Simulation summary

vdW-DF2 run on Co-Pt-Ni-Al compound Co2PtNiAl2 in #99 finished: computed Eg = 0.00 eV
PBEsol run on MgLu3Rh3ZnCu in #6 finished: computed Eg = 0.00 eV
HSE06 run on Rb2In2As2O in #12 finished: computed Eg = 1.55 eV
LDA run on YNiO3 (yttrium nickelate) in #62, (100) facet, 5.5 Å film (remark: doubtful: the gap is so narrow that the bands may be crossed or inverted) finished: computed Eg = 0.10 eV
HSE06 run on gold gallium selenide (AuGaSe2) in #33 finished: computed Eg = 1.92 eV
HISS+SOC run on BNbO4(110) in #216, 13.4 Å film finished: computed Eg = 3.73 eV
HISS run on SrI2 in Pbca finished: computed Eg = 5.27 eV
HSE12s run on Pd4Au3Sn in I4/mmm, (100) surface, 6.3 Å film finished: computed Eg = 0.00 eV
PBEsol+DMFT run on V-Ni-Ga compound V4NiGa in #65, (100) facet, 7.8 Å film finished: computed Eg = 0.00 eV
LDA run on Mg2Cd3S4Te(11-20) in #160, 8.3 Å film finished: computed Eg = 1.53 eV
PBEsol run on Sr-Sc-Pd-Al compound SrScPd2Al in #119, (100) facet, 6.4 Å film finished: computed Eg = 0.00 eV
PBEsol run on Co-Pt-Ni compound Co2PtNi3 in #38, (010) facet, 6.4 Å film finished: computed Eg = 0.00 eV
HSE06 run on NiCu2Al2, (010) film, about 7 Å thick ({001} on the underlying tetragonal axes) finished: computed Eg = 0.00 eV
PBEsol run on FeCoPdNi in P4mm finished: computed Eg = 0.00 eV
GLLB-SC run on Sn2PtS4Se2 in #8, 2D form, 1 layer finished: computed Eg = 1.88 eV
HSE06 run on Mg2Pb2Se3Te(010) in #1, 4.2 Å film finished: computed Eg = 2.77 eV
HISS run on Co-Cu-Al compound Co3CuAl2 in #99, (110) facet, 7.9 Å film finished: computed Eg = 0.00 eV
HSE06 run on sodium holmium sulfide (NaHoS2) in #166 (remark: not the ground state) finished: computed Eg = 3.20 eV
HSE06 run on barium rhodium gallium arsenide (BaRh2GaAs) in #107, (100) facet, 6.3 Å film finished: computed Eg = 0.00 eV
vdW-DF-C09 run on Nb2SiC in #194 finished: computed Eg = 0.00 eV
GW (G0W0@PBE) run on AgAlS2 (silver aluminum disulfide) in #33, (010) facet, 7.9 Å film finished: computed Eg = 3.88 eV; vs experimental value: bulk AgAlS2 (chalcopyrite, I-42d): band gap = 3.13 eV
r2SCAN+D3(BJ)+SOC run on CsAuSe2S in C2/c, (001) surface, 3.5 Å film finished: computed Eg = 2.28 eV
HSE06 run on Sr-Ca-Au compound SrCa2Au3 in #123, (110) facet, 5.1 Å film finished: computed Eg = 0.00 eV
HSE06 run on Ta-Nb-Mo compound TaNbMo12 in #148 finished: computed Eg = 0.00 eV
BEEF-vdW run on scandium zirconium phosphide (Sc5ZrP6) in #12, (010) facet, 16.7 Å film finished: computed Eg = 0.00 eV
HSE06 run on orthorhombic ruthenium diboride(100), 18.5 Å film finished: computed Eg = 0.00 eV; vs experimental value: bulk RuB2 (orthorhombic layered, puckered boron honeycomb, Pmmn): band gap = 0 eV (metallic, no gap)
HSE06 run on tin mercury selenide (Sn5HgSe6) in #12, (010) facet, 12.5 Å film (remark: doubtful) finished: computed Eg = 0.81 eV
HSE12s run on Co-Pd compound CoPd3 in #123, (110) facet, 7.6 Å film finished: computed Eg = 0.00 eV
HSE06 run on HfNbCSn(10-10) in #186, 8.4 Å film finished: computed Eg = 0.00 eV
HISS run on BSe (boron monoselenide) in #42, 2D form, 4 layers finished: computed Eg = 3.45 eV
TPSS run on Pb5SSe3Te in I4mm, (100) surface, 8.7 Å film finished: computed Eg = 1.02 eV
HSE06 run on UPb2TeO8 in P21/c finished: computed Eg = 3.68 eV